{"formula": "BaMgSe2", "sg": "R-3m, no. 166", "case": "at a pressure of 6 GPa", "xc": "GW (G0W0 from PBEsol)", "calculated lowest direct bandgap [eV]": 3.314}
{"formula": "Ba2SnO4", "sg": "I4/mmm", "case": "on the lattice of Ba2PbO4", "xc": "PBEsol", "remark": "without LO-TO splitting", "highest optical phonon frequency at Γ [cm^-1]": 508}
{"formula": "K2TaNbO6", "sg": "P4/mmm, no. 123", "xc": "GW (G0W0 from PBE)", "calculated VBM–CBM gap [eV]": 2.7, "expt.": "KTa0.5Nb0.5O3 (alloy): band gap 3.6 eV"}
{"formula": "Ce2ZrS6", "sg": "P-3m1", "xc": "SevenNet-0 (machine-learned potential)", "K0 [GPa]": 80}
{"formula": "CsVO2", "sg": "P4/mmm, no. 123", "xc": "MACE-MPA-0 (machine-learned potential)", "remark": "not the ground state", "second-order elastic constant C44 [GPa]": 25.42, "ν_VRH": 0.348, "longitudinal sound velocity vl (polycrystalline) [km/s]": 4.121, "polycrystalline transverse sound velocity [km/s]": 1.989, "Debye temperature from elastic constants [K]": 250.4}
{"formula": "Tl5InBi6", "sg": "I4/mmm", "xc": "PET-OMAD-S (machine-learned potential)", "remark": "without LO-TO splitting", "highest optical phonon frequency at Γ [cm^-1]": 83}
{"formula": "Al2AsSb", "sg": "R3m, no. 160", "case": "(11-20) biaxial strain, ε = +2%", "xc": "LDA", "atomic volume [Å³ per atom]": 26}
{"formula": "OsSb2", "sg": "Pnnm", "case": "+2% uniaxial strain along [100], other dimensions held", "xc": "HSE06@PBE", "calculated VBM–CBM gap [eV]": 0.6, "expt.": "unstrained OsSb2 (Pnnm): band gap 0.2 eV"}
{"formula": "ScInY2O6", "sg": "R3, no. 146", "xc": "PBEsol", "remark": "doubtful", "harmonic mean of the directional hole effective masses [mₑ]": 2.474}
{"formula": "BiPN2Cl4", "sg": "Cm, no. 8", "xc": "PBE+D3(BJ)", "atomic volume [Å³ per atom]": 25}
{"formula": "cubic ScB12", "case": "(110) biaxial strain, ε = -2.25%", "xc": "PET-MAD-S 1.6 (machine-learned potential)", "E_strained − E_unstrained [meV atom⁻¹]": 14.04, "mean in-plane stress σ∥ (positive = tensile) [GPa]": -13.46}
{"formula": "GaS", "sg": "P-6m2, no. 187", "case": "(0001) biaxial strain, ε = +3%", "xc": "PBE0", "calculated lowest direct bandgap [eV]": 2.395, "expt.": "unstrained GaS (P63/mmc): smallest direct gap 2.79 eV (powder, diffuse reflectance)"}
{"formula": "corundum-type Ga2O3", "case": "(0001) biaxial strain, ε = -2.4%", "xc": "r2SCAN", "cell parameter a [Å]": 4.866, "unit-cell edge length c [Å]": 13.68, "calculated density [g/cc]": 6.655, "mean NN distance [Å]": 1.903, "d_min(Ga–first shell) [Å]": 1.903, "longest center-to-vertex distance in the Ga coordination polyhedron [Å]": 2.052, "expt.": "unstrained Ga2O3 (α (corundum type), R-3c): a = 4.979, c = 13.429 Å (297 K, X-ray diffraction); unstrained Ga2O3 (α (corundum), R-3c): density 6.4762 g/cm³ (297 K, X-ray density)"}
{"formula": "Al4P3As", "sg": "Amm2, no. 38", "xc": "SevenNet-l3i5 (machine-learned potential)", "remark": "without LO-TO splitting", "highest optical phonon frequency at Γ [cm^-1]": 403}
{"formula": "MgZn2O3", "sg": "Cm, no. 8", "case": "(100) biaxial strain, ε = +1.2%", "xc": "PBEsol", "cell parameter a [Å]": 11.64, "unit-cell edge length b [Å]": 3.300, "unit-cell edge length c [Å]": 7.744, "calculated density [g/cc]": 4.693, "mean NN distance [Å]": 1.976, "d_min(Zn–first shell) [Å]": 1.974}
{"formula": "MnFeCo3Pt3", "sg": "R-3m", "case": "on the lattice of MnFeCo3Ni3", "xc": "PBEsol", "mean NN distance [Å]": 2.461, "avg. NN distance at the Pt site (12 neighbors) [Å]": 2.469}
{"formula": "Sr2ZrFeO6", "sg": "Fm-3m, no. 225", "xc": "SevenNet-l3i5 (machine-learned potential)", "atomic volume [Å³ per atom]": 13}
{"formula": "cubic Laves phase LuFe2", "case": "ferromagnetic order", "xc": "SCAN", "net spin moment [μB per atom]": 1.3, "expt.": "LuFe2 (Fd-3m): saturation moment per atom 0.95 μB (lower end of the range 2.85-3.00 quoted from two earlier measurements)"}
{"formula": "HfZrSe4", "sg": "C2/m, no. 12", "case": "under uniaxial strain of -2% in the [100] direction", "xc": "PBE+D3(BJ)", "atomic volume [Å³ per atom]": 24}
{"formula": "Bi2SbAsSe3Te3", "case": "2D slab", "xc": "PBEsol", "electron effective mass [mₑ]": 0.10}
{"formula": "rock-salt ZrC", "case": "at a pressure of 5 GPa", "xc": "PBEsol", "electronic DOS in a window of about ±0.2 eV centered on the Fermi energy [states/eV per atom]": 0.152, "Fermi velocity averaged over the Fermi surface [10⁵ m/s]": 5.602, "Drude plasma energy ħω_p averaged over directions [eV]": 3.239, "ρ0λ averaged over transport directions [10⁻¹⁶ Ω m²]": 30.36}
{"formula": "DyRh3C", "sg": "Pm-3m", "xc": "PBE", "net spin moment [μB per atom]": 1.0}
{"formula": "LaTiO2S", "sg": "P4/mmm, no. 123", "xc": "LAK", "electronic DOS in a window of about ±0.2 eV centered on the Fermi energy [states/eV per atom]": 0.364}
{"formula": "Cs6CoZnCl10", "sg": "I-42m, no. 121", "case": "at a pressure of 1.5 GPa", "xc": "MACE-MPA-0 (machine-learned potential)", "atomic volume [Å³ per atom]": 33}
{"formula": "rock-salt HfN", "sg": "Fm-3m, no. 225", "case": "(001) biaxial strain, ε = -1.5%", "xc": "PBE", "electronic DOS in a window of about ±0.2 eV centered on the Fermi energy [states/eV per atom]": 0.304, "Fermi velocity averaged over the Fermi surface [10⁵ m/s]": 10.78, "E_strained − E_unstrained [meV atom⁻¹]": 12.08, "mean in-plane stress σ∥ (positive = tensile) [GPa]": -10.92}
{"formula": "CoAgCu", "sg": "P3m1", "xc": "optB88-vdW", "atomic volume [Å³ per atom]": 14}
{"formula": "TaNbCN", "sg": "R3m", "xc": "PBE", "electronic DOS in a window of about ±0.2 eV centered on the Fermi energy [states/eV per atom]": 0.299, "Fermi velocity averaged over the Fermi surface [10⁵ m/s]": 7.917}
{"formula": "InP", "sg": "P63/mmc, no. 194", "xc": "GFN1-xTB (tight binding)", "atomic volume [Å³ per atom]": 21, "expt.": "InP (F-43m): volume 25.41 Å³/atom (diffraction)"}
{"formula": "Li2MnN2", "sg": "P-3m1, no. 164", "xc": "LDA (VWN)", "maximum spin magnetic moment on a single atom [μB]": 2.591}
{"formula": "orthorhombic ZnGeN2", "sg": "Pna21, no. 33", "xc": "PBE", "total (electronic + ionic) dielectric constant": 11}
{"formula": "Ba2PbSnF8", "sg": "P4mm", "xc": "PBE+D3(BJ)", "atomic volume [Å³ per atom]": 18}
{"formula": "SnO", "sg": "Pmn21, no. 31", "case": "(010) biaxial strain, ε = -2%", "xc": "r2SCAN+rVV10", "calculated lowest direct bandgap [eV]": 2.191, "expt.": "unstrained SnO (P4/nmm): smallest direct gap 2.27 eV"}